cubic CoSe2 in Pa-3; DFT (PBEsol); volume: 15.6 Å³ per atom; vs measured: volume = 16.76 Å³/atom (diffraction)
cubic perovskite PbHfO3; PET-OMat-S (machine-learned potential); volume: 14.3 Å³ per atom; vs measured: PbHfO3 (Pbam): volume = 14.12 Å³/atom (diffraction)
Li2RhAl in F-43m; DFT (r2SCAN); volume: 13.3 Å³ per atom; vs measured: volume = 13.57 Å³/atom (diffraction)
ordered Ta0.5Nb0.5P in Imm2, (001)-plane biaxial strain: +2%; PET-OMAD-S (machine-learned potential); volume: 15.8 Å³ per atom
CdI2-type NiO2, (0001)-plane biaxial strain: -0.75%; DFT (LDA); volume: 8.9 Å³ per atom
Pb2CuTlO5 in P4/mmm; MACE-MPA-0 (machine-learned potential); volume: 14.5 Å³ per atom
TiWSi4 in F222, (001)-plane biaxial strain: +1.6%; DFT (PBE); volume: 14.2 Å³ per atom
Co2AgAl in P-6m2; DFT (LDA); volume: 12.3 Å³ per atom
Y2Ga3N5 in R-3m; DFT (PBEsol); volume: 11.3 Å³ per atom
Cd2HgSeTe2 in P3m1, +1.5% biaxial strain in the (0001) plane; DFT (r2SCAN); volume: 33.9 Å³ per atom
SnSSe in P3m1, P3m1 ordering, 20% unlike pairs; r2SCAN+D3(BJ); volume: 24.6 Å³ per atom
TaSi2C3 in P3m1; SevenNet-0 (machine-learned potential); volume: 11.7 Å³ per atom
ordered AlP0.75As0.25 in Amm2, (001)-plane biaxial strain: -1.2%; GFN1-xTB (tight binding); volume: 21.2 Å³ per atom
ordered Ga0.75Al0.25N in P-43m, (110)-plane biaxial strain: +1%; DFT (PBE); volume: 12.0 Å³ per atom
Ti2WCu3 in P3m1, at 15 GPa; EAM (force field); volume: 13.5 Å³ per atom
NiCu4 in C2/m, (100)-plane biaxial strain: -1%; MEAM (force field); volume: 11.5 Å³ per atom
HfGeO4 in Pmmn; DFT (PBE) (remark: doubtful); volume: 12.3 Å³ per atom; vs measured: HfGeO4 (I41/a): volume = 10.34 Å³/atom (diffraction)
ordered Ge0.5Si2.5N4 in Pm; DFT (PBE); volume: 10.9 Å³ per atom
fluorite-type AuIn2; LAK; volume: 25.4 Å³ per atom; vs measured: volume = 22.91 Å³/atom (diffraction)
LaTaO4 in Cmc21; PET-MAD-S 1.6+D3(BJ) (machine-learned potential); volume: 13.5 Å³ per atom; vs measured: volume = 13.63 Å³/atom (diffraction)
Mn2NiS2Se in P3m1; DFT (PBEsol) (remark: doubtful); volume: 15.1 Å³ per atom
ordered Zr0.5Ti0.5NbSi2 in Pmm2; DFT (PBEsol); volume: 15.6 Å³ per atom
ordered Ta0.4Nb0.6P in R-3m; PET-OMAD-S (machine-learned potential); volume: 16.0 Å³ per atom
MnFeNi2 in Pmmm, (001)-plane biaxial strain: +0.8%; DFT (PBEsol) (remark: not the ground state); volume: 10.8 Å³ per atom